DFT results

(221)-oriented Sc8C2N3 surface (C2/m)
functional: DFT (r2SCAN)
electron work function: 2.8 eV

MgZn2Te3 (Cc)
functional: strained cells' levels (r2SCAN, without spin-orbit coupling)
DP constant for holes: 2.0 eV

Mo3S3Br (R-3)
functional: r2SCAN+rVV10
cell volume per atom: 19 Å³/atom
measured: volume = 19.46 Å³/atom (diffraction)

AgCd5 (Cm)
functional: r2SCAN with the coupling to phonons
electronic heat capacity coefficient calculated with r2SCAN, after any correction for spin-orbit interaction: 3.64 mJ/(mol K²)

NiV2Te2O10 (P-1)
functional: r2SCAN, with HSE06's ε∞
frequency of the highest optical mode at the Γ point (LO–TO splitting included): 934 cm^-1

LaAu3Si2 (P6/mmm), (10-11) surface
functional: DFT (r2SCAN)
remark: perhaps lowered by a distortion
γ_surf: 0.7 J/m²

wolframite-type MnMoO4 (P2/c)
functional: r2SCAN+U
lowest optical phonon frequency: 99 cm^-1

BaAl2O(BO3)2 (R32)
functional: r2SCAN0
heat of formation: -3.1 eV per atom